1. SnSiO4 (C2), +2% uniaxial strain along [100]: PET-OMat-S (machine-learned potential) average volume per atom 19.1 Å3/atom
2. rhombohedral NaLiNb$_{2}$O$_{6}$ (#146): PBEsol average volume per atom 11.3 Å3/atom
3. rhombohedral PbSnS$_{2}$ (#166), +1% biaxial strain in the (11-20) plane: LDA average volume per atom 24.1 Å3/atom
4. smithsonite (ZnCO3) (R-3c): MACE-MPA-0 (machine-learned potential) average volume per atom 9.9 Å3/atom; vs measured: volume = 9.39 Å³/atom (diffraction)
5. Ti2TaHfSi4 (Pmmm): PBE average volume per atom 15.8 Å3/atom
6. VW2N3 (R32), R32 order with 67% unlike pairs: PET-OMAD-S (machine-learned potential) average volume per atom 9.6 Å3/atom
7. antifluorite rubidium selenide, at 2 GPa: LDA average volume per atom 36.0 Å3/atom; vs measured: Rb2Se (Fm-3m) at ambient pressure: volume = 42.97 Å³/atom (diffraction)
8. tetragonal HfVO$_{4}$ (#119), started as F222: MACE-MPA-0 (machine-learned potential) average volume per atom 12.8 Å3/atom
9. α-gallium(III) oxide (#167): LDA average volume per atom 9.7 Å3/atom; vs measured: Ga2O3 (C2/m): volume = 10.44 Å³/atom (273 K, diffraction)
10. rhombohedral Pb$_{2}$SSe (#166), +1% biaxial strain in the (0001) plane: r2SCAN average volume per atom 28.3 Å3/atom
11. monoclinic Mg$_{3}$CdZn$_{2}$Te$_{6}$ (#6): r2SCAN average volume per atom 32.2 Å3/atom
12. orthorhombic In$_{2}$PbP$_{2}$ (#63), -0.8% uniaxial strain along [100]: PBE average volume per atom 26.2 Å3/atom